Calculated properties

1. Nb5Mo4Al (space group No. 123), (110) facet, 4.6-Å-thick slab: r2SCAN+SOC mean density of states in a window of roughly ±0.2 eV centred on EF 1.079 states/eV per atom
2. MnFe2F8 (space group No. 121): DFT-PBEsol (remark: not the ground state) calculated E_gap 0.00 eV
3. La6Pd3PtGe4 (space group No. 5): DFT (r2SCAN) mean density of states in a window of roughly ±0.4 eV centred on EF 0.723 states/eV per atom, energy of mixing ΔE_mix (reference states: La3Pd2Ge2 and La3Pt2Ge2, both in space group Immm) 0.892 meV/atom
4. Ni7PdAu6Al2 (space group No. 5): DFT (r2SCAN) formation energy from the elements -0.13 eV atom⁻¹
5. Ti2CoIn (space group No. 2), Co-site Fe (Fe_Co), 1 in every 6 substituted: r2SCAN+rVV10 (remark: doubtful: the average over energy may be far from the value at the Fermi level itself, and can even change the other way) mean density of states in a window of roughly ±0.4 eV centred on EF 0.784 states/eV per atom
6. YNb2Fe2 (space group No. 139): DFT-PBEsol mean density of states in a window of roughly ±0.4 eV centred on EF 0.761 states/eV per atom
7. TiNiP (space group No. 62), Ni-site Pt (Pt_Ni), 1 in every 8 substituted: r2SCAN+rVV10 mean density of states in a window of roughly ±0.4 eV centred on EF 0.628 states/eV per atom
8. In3Te (space group No. 62): DFT-PBEsol a-axis lattice constant 8.298 Å, b-axis lattice constant 8.295 Å, c 6.454 Å, D_calc 7.058 g/cc, average distance from each atom to its closest neighbor 3.027 Å, shortest interatomic distance 3.014 Å
9. chalcopyrite-type zinc germanium phosphide, Ge-site Cu (Cu_Ge), 1 in every 8 substituted: hybrid DFT (HSE06) calculated largest Eg near the Fermi energy 1.456 eV; vs expt.: undoped ZnGeP2 (I-42d): band gap 2.0 eV (single crystal, absorption edge and electroreflectance)
10. TiVO4 (space group No. 44), (010) facet, 9.4-Å-thick slab: HSEsol valence band maximum below the vacuum level 5.65 eV
11. ScNi2Ga (space group Fm-3m), (110) surface, 10.5 Å film: BEEF-vdW (remark: doubtful: it includes the strain energy of another functional's geometry) surface formation energy 1.40 J/m^2
12. BaH4O2Br2 (space group No. 15), neutral H monovacancy (V_H) (site 1 of 2), 36-atom host supercell: PBE0 (remark: doubtful) calculated largest Eg near the Fermi energy 3.244 eV
13. ruthenium (Ru) (space group No. 166), neutral monovacancy (V_Ru) (site 2 of 2), 36 atoms per supercell, pure elements as reference: EAM (force field) E_f 1.85 eV
14. Y3RuNi2 (space group No. 123), (110) facet, 9.4-Å-thick slab: SOGGA WF 3.42 eV
15. InGaAl3P5 (space group No. 44), (100) facet, 3.9-Å-thick slab: DFT (r2SCAN) valence band maximum below the vacuum level 5.83 eV
16. 1T-titanium disulfide: hybrid DFT (HSE06) calculated largest Eg near the Fermi energy 0.606 eV, calculated highest occupied to lowest unoccupied eigenvalue gap 0.606 eV; vs expt.: band gap 0.3 eV (CdI2 type, single crystal)
17. NaAlPo2 (space group No. 140), (101) facet, 8.0-Å-thick slab: DFT-PBEsol surface formation energy 0.41 J/m^2
18. TiMn2O6 (space group No. 162), (10-10) facet, 16.5-Å-thick slab: DFT (r2SCAN) (remark: not the ground state) magnetic moment 0.67 Bohr magnetons per atom
19. U2Ir2Sn (space group No. 127), (100) facet, 11.4-Å-thick slab: DFT (r2SCAN) mean density of states in a window of roughly ±0.2 eV centred on EF 1.117 states/eV per atom, near-EF spin polarization 58.20 %, largest local magnetic moment (spin contribution) 2.409 μ_B
20. Fe5CoAu2N2 (space group No. 139): DFT-PBEsol energy of mixing ΔE_mix (reference states: Co3AuN and Fe3AuN, both in space group Pm-3m) -7.364 meV/atom
21. ErRu2Si2 (space group No. 139), (100) facet, 4.1-Å-thick slab: DFT-PBEsol mean density of states in a window of roughly ±0.2 eV centred on EF 1.889 states/eV per atom, near-EF spin polarization -57.86 %, largest local magnetic moment (spin contribution) 2.485 μ_B
22. TaW8 (space group No. 139), neutral Ta-on-W antisite defect (Ta_W) (next to 8 W), in the tantalum-rich limit, using a cell of 27 atoms: DFT (LDA) (remark: doubtful: it includes the strain energy of another functional's geometry) E_f -0.53 eV
23. Cd2Ir2AlSn3 (space group Cm): DFT-PBEsol mean density of states in a window of roughly ±0.4 eV centred on EF 0.332 states/eV per atom, energy of mixing ΔE_mix (reference states: CdIrSn2 and CdIrAl2, both in space group Cmcm) -3.768 meV/atom
24. CoNb3S6 (space group No. 182), Nb-site Sb (Sb_Nb) (site 1 of 2), 1 in every 12 substituted: BEEF-vdW (remark: doubtful: it includes the strain energy of another functional's geometry) ΔE_sub 4.89 eV
25. Ta5Mo (space group No. 12), (100) facet, 9.8-Å-thick slab: r2SCAN+SOC (remark: doubtful: it includes the strain energy of another functional's geometry) surface formation energy 2.79 J/m^2
26. Mg2Ge2PAs3 (space group No. 5): mTASK harmonic mean of the directional hole effective masses 0.297 m_e
27. Zr3Se4Te2 (space group C2/m), sheet, 2 layers: rVV10 WF 5.17 eV
28. Y8Si5As (space group No. 82), neutral Y monovacancy (V_Y) (site 2 of 2), 28-atom host supercell: DFT (r2SCAN) mean density of states in a window of roughly ±0.4 eV centred on EF 0.345 states/eV per atom
29. Rb2ZnGe (space group No. 63), (010) facet, 7.8-Å-thick slab: DFT-PBEsol calculated E_gap 0.00 eV
30. Co2AuSn (space group No. 47), subjected to +1% equibiaxial strain parallel to (100), a {110} plane of the underlying tetragonal lattice: DFT-PBEsol a-axis lattice constant 3.556 Å, b-axis lattice constant 3.956 Å, c 4.033 Å
31. BaSr2Mn2Si4O14 (space group No. 5), neutral Mn monovacancy (V_Mn) (10-fold site), 46-atom host supercell: hybrid DFT (HSE06) largest displacement of a host atom 0.348 Å
32. Mg2TeO5 (space group No. 15), Mg-site In (In_Mg), 8.33% In-doped: hybrid DFT (HSE06) calculated largest Eg near the Fermi energy 3.681 eV, calculated highest occupied to lowest unoccupied eigenvalue gap 0.000 eV